DFT results

With DFT-PBEsol, we obtain for In1 N2 Sc1 (space group R$\bar{3}$m) a volume of 11.8 Å³/atom.
With DFT (LDA), we obtain for F6 Ni1 Rb2 (space group Fm$\bar{3}$m) a volume of 14.8 Å³/atom. In experiments on it, the volume is 16.83 Å³/atom (diffraction).
With DFT-PBE, we obtain for Na1 O2 S1 Ta1 (space group P4/mmm) a volume of 15.4 Å³/atom.
Calculations on Cd2 Se1 Te1 (space group P3m1) with PET-MAD-S 1.6 (machine-learned potential) yield a volume of 32.0 Å³/atom.
With non-SCC DFTB (tight binding), we obtain for SiO2 (space group Pna21) a volume of 13.9 Å³/atom. When SiO2 (P3121) is measured, the volume is 12.56 Å³/atom (diffraction).
With PET-OMat-S (machine-learned potential), we obtain for As2 Mn1 O8 Sn1 (space group C2/m) a volume of 13.6 Å³/atom.
With AM05, we obtain for B1 PbS a volume of 26.0 Å³/atom. When it is measured, the volume is 25.91 Å³/atom (150 K, diffraction).
Calculations on C2 Pb1 Si12 Sn1 (space group R3m) with DFT-PBE yield a volume of 19.3 Å³/atom.
Calculations on W2B (space group I4/mcm) with DFT-PBE yield a volume of 12.4 Å³/atom. Experimentally, it has a volume of 12.26 Å³/atom (diffraction).
With DFT-PBEsol, we obtain for Br2 Cl3 K5 (space group Immm) a volume of 32.0 Å³/atom.
With SevenNet-0 (machine-learned potential), we obtain for Hg1 S1 Te1 Zn1 (space group P3m1) a volume of 28.5 Å³/atom.
Calculations on B3 AlSb with DFT-r2SCAN yield a volume of 29.5 Å³/atom. Experiment gives it a volume of 28.86 Å³/atom (diffraction).
Calculations on cubic CsPbCl3 (space group Pm-3m) with DFT-PBEsol yield a volume of 35.3 Å³/atom. In the lab, it shows a volume of 35.22 Å³/atom (diffraction).
With CHGNet 0.3.0 (machine-learned potential), we obtain for In3P2As (space group Imm2) a volume of 27.5 Å³/atom.
With PET-OMat-S (machine-learned potential), we obtain for Bi1 In1 S3 (space group P2$_1$/m) a volume of 26.5 Å³/atom.
Calculations on NbCu (space group P63/mmc) with DFT-PBEsol yield a volume of 15.9 Å³/atom.
Calculations on Nb1 O8 Ta2 V1 (space group Cmm2) with CHGNet 0.3.0 (machine-learned potential) yield a volume of 12.1 Å³/atom.
Calculations on Ge1 Si1 Ti1 (space group C2/c) with DFT-PBE yield a volume of 15.2 Å³/atom.
Calculations on TiO2(B) (space group C2/m) with DFT-PBEsol yield a volume of 11.8 Å³/atom. Experiment gives TiO2 (P42/mnm) a volume of 10.39 Å³/atom (300 K, diffraction).
With PET-OMat-S (machine-learned potential), we obtain for Ag1 Be4 Li3 P4 (space group I4mm) a volume of 13.4 Å³/atom.
With SevenNet-0 (machine-learned potential), we obtain for Fe1 Mn1 (space group Pm$\bar{3}$m) a volume of 11.2 Å³/atom.
Calculations on Cd3 S2 Se1 (space group Imm2) with DFT-r2SCAN yield a volume of 26.6 Å³/atom.
With DFT-PBEsol, we obtain for Hf1 O8 Ti1 V1 W1 (space group P2) a volume of 12.2 Å³/atom.
Calculations on Nb1 Se8 Ta1 (space group P422) with DFT-PBE yield a volume of 23.2 Å³/atom.